DFT results

Calculations on ScYSi2O7 (C2) with WC (remark: doubtful) yield a harmonic average of the effective mass of holes over crystal directions of 2.132 m_0.

Calculations on a copper substitutional on germanium in rhombohedral Ge1 S2 Sb2 Te2 (R3m) (site fraction 1/4) with DFT (LDA) yield a substitution energy E_sub of 0.92 eV.

Calculations on the (110) surface plane of orthorhombic La₂Co₃ intermetallic (Cmce) (4.3 Å thick film) with DFT-PBEsol yield an average nearest-neighbor distance ⟨d_NN⟩ of 2.552 angstrom, a separation of the film's two opposite outermost atomic planes of 3.236 angstrom and a shortest interatomic distance d_min of 2.355 angstrom.

With DFT-PBE, we obtain for a (001)-oriented slab of ScN (scandium nitride) (~9 Å thick, outermost Sc replaced by Y) an average nearest-neighbor distance ⟨d_NN⟩ of 2.251 angstrom, a thickness between the outermost atoms of 6.995 angstrom and a nearest-neighbour separation between a substitutional atom and the host film of 2.256 angstrom.

Calculations on monoclinic In₅Ga₃Al₂Sb₁₀ (indium gallium aluminum antimonide) (Pm) with DFT-HSE06 (remark: doubtful: it includes the strain energy of another functional's geometry) yield a mixing enthalpy with respect to Cm Ga₄AlSb₅ and Cm In₄AlSb₅ of 8.947 meV/atom.

Calculations on monoclinic As1 H8 Na2 O10 P1 (Pm) with SCAN yield an electron effective mass m* of 0.67 m_0.

Calculations on a neutral vacancy on the fluorine sublattice (1-fold site) in tetragonal BiF₅ (bismuth fluoride) (I4/m) (supercell of 24 atoms) with PBE+D3(BJ) yield a total magnetic moment per cell of 1 Bohr magnetons and a maximum atom-resolved spin moment of 0.258 Bohr magnetons.

Calculations on tetragonal SrAl₄ intermetallic (I4/mmm) with SCAN yield an electronic density of states near the Fermi level (within about 0.4 eV) of 0.251 states/eV per atom.

With HSE06@PBE, we obtain for a 2D slab of monoclinic CdZnCl₄ (cadmium zinc chloride) (C2/m) (2 layers thick) an E_vac − E_CBM of 3.52 eV.

With DFT-PBE, we obtain for the (010) surface of β-TaNO (P21/c) (10.1 Å film) an ionization potential (IP) of 3.25 eV.

With PET-OMAD-S (machine-learned potential), we obtain for orthorhombic Te (Cmmm) a mean atomic volume of 31.1 Å^3/atom. In the lab, Te (P3121) shows a volume of 33.99 Å³/atom (diffraction).

With DFT-PBEsol, we obtain for zinc-blende InP (110) (F4̄3m) (4.2 Å thick film) an E_vac − E_CBM of 3.68 eV. As measured, it has an electron affinity of 4.51 eV ((110) face, photoemission ionisation energy less the band gap).